{"compound": "tiemannite (HgSe)", "lab value": "volume = 28.07 Å³/atom (diffraction)", "method": "PET-MAD-S 1.6 (machine-learned potential)", "volume [Å3/atom]": 29.8}